DFT results

HfMoTiN3 (space group Imm2, #44) by PBE -> volume 10.6 Å3/atom
CaMgMn2Bi4 (space group Pmm2, #25) by MACE-MPA-0 (machine-learned potential) -> volume 26.9 Å3/atom
NbHfO4 (space group Cmmm, #65) by PBE -> theoretical density 7.437 g/cm^3, mean NN distance 2.068 angstrom, cell length a 6.857 angstrom, b-axis length 6.985 angstrom, c 3.127 angstrom, average Hf-site bond length (6 nearest neighbors) 2.093 angstrom
MoReP2Cl2 (space group P-6m2) by LAK (remark: doubtful: it includes the strain energy of another functional's geometry) -> E_form 0.30 eV per atom
lutetium orthotantalate (space group P-4m2, #115), at 5 GPa by PBE -> computed E_g 2.10 eV
Cu2CdSnO4 (space group C2/m), +0.75% biaxial strain in the (001) plane by PBE -> cell length a 12.01 angstrom, b-axis length 3.318 angstrom, c 5.955 angstrom, theoretical density 6.022 g/cm^3, mean NN distance 1.951 angstrom, distance from copper to the closest atom in its first coordination shell 1.873 angstrom
ordered Ga1.5Al0.5NP (space group Cmm2, #35) by MACE-MPA-0 (machine-learned potential) (remark: without LO-TO splitting) -> top zone-centre optical mode 445 cm^-1
zinc-blende tungsten mononitride by LDA -> E_form -0.18 eV per atom; vs lab value: WN (δ, WC-type, P-6m2): formation enthalpy = -24.5 kJ/mol (298 K)
ordered Ga0.6Al0.4As0.6Sb0.4 (space group I-4m2, #119), +0.75% uniaxial strain along [110] by PBE -> cell length a 4.215 angstrom, c 29.55 angstrom, theoretical density 4.626 g/cm^3, mean NN distance 2.550 angstrom, distance from arsenic to the closest atom in its first coordination shell 2.523 angstrom, largest As–ligand distance in the first coordination shell 2.527 angstrom
IrCoGeSi (space group P21), -2% uniaxial strain along [001] by PBEsol -> volume 12.7 Å3/atom
NbC (space group F-43m), at 10 GPa by PBE -> cell length a 4.759 angstrom, theoretical density 6.465 g/cm^3, mean NN distance 2.061 angstrom, shortest interatomic distance involving Nb 2.061 angstrom; vs lab value: NbC (Fm-3m) at ambient pressure: density = 7.8 g/cm³ (298 K)
SiGe (space group Cc), -3% biaxial strain in the (010) plane by PBEsol -> average in-plane stress (tensile positive) -5.533 GPa
NaLaHfSnO6 (space group I-4, #82), +1.6% uniaxial strain along [110] by MS2 (remark: doubtful) -> m_h* (harmonic average over directions) 1.790 mₑ
Hf3ZrO8 (space group P1), +4.5% shear strain between [010] and [001] by PBEsol (remark: doubtful) -> m_h* (harmonic average over directions) 2.742 mₑ
lanthanum copper oxysulfide (space group P4/nmm, #129), -3% uniaxial strain along [110] by PBEsol -> volume 16.1 Å3/atom; vs lab value: unstrained LaCuOS (P4/nmm): volume = 17.00 Å³/atom (diffraction)
Ru2IrAg (space group Pmm2, #25) by PET-OMAD-S (machine-learned potential) -> volume 14.2 Å3/atom
ordered Mg0.25Zn0.75O (space group I-42m, #121), -0.75% biaxial strain in the (100) plane by PBE -> volume 12.3 Å3/atom
cubic strontium zirconium oxide (space group Pm-3m, #221) by r2SCAN (remark: doubtful) -> m_h* (harmonic average over directions) 1.271 mₑ
YNiSb (space group F-43m) by revTPSS -> volume 20.7 Å3/atom; vs lab value: volume = 20.96 Å³/atom (diffraction)
Mo2RhPt (space group P3m1, #156) by PBEsol -> volume 14.9 Å3/atom
Mg3Cd4HgSe8 (space group Pm), +2% biaxial strain in the (010) plane by SevenNet-0 (machine-learned potential) -> strain energy per atom 4.635 meV atom⁻¹, average in-plane stress (tensile positive) 1.300 GPa
ZrSi4Ge5 (space group I-4m2) by PBEsol -> DOS near E_F (about ±0.2 eV) 0.271 states/eV per atom
TlBiS2 (space group R-3m) by GW (G₀W₀@PBEsol) -> computed E_g 0.82 eV; vs lab value: band gap = 0.4 eV
Pb2HfZrO6 (space group R3m), +1% uniaxial strain along [11-20] by PBEsol -> strain energy per atom 0.758 meV atom⁻¹, stress along the uniaxial loading direction (positive for tension) 1.847 GPa